DFT results

Calculations on a neutral Ta vacancy in Ba2BiTaO6 in R-3 (40-atom cell) with PBEsol (remark: doubtful: the moment doesn't fit the electron count, so bands are partly filled on this k-mesh) yield a theoretical widest gap near the Fermi level of 1.448 eV and a theoretical gap between filled and empty levels of 0.000 eV. In experiments on Ba2BiTaO6 (R-3), the band gap is 3.2 eV (film, 40 nm, optical absorption).

Calculations on FeSi-type manganese silicide(001) (6.8-Å-thick slab) with PBEsol yield a magnetic moment of 0.88 μB per atom.

Calculations on FeGa2Te4 in P-42m with PBEsol (remark: not the ground state) yield a lattice constant a of 5.853 Å and a lattice constant c of 5.956 Å.

With SevenNet-l3i5 (machine-learned potential), we obtain for a 2D slab of ordered W0.5Mo0.5TeS a formation energy of -0.49 eV per atom.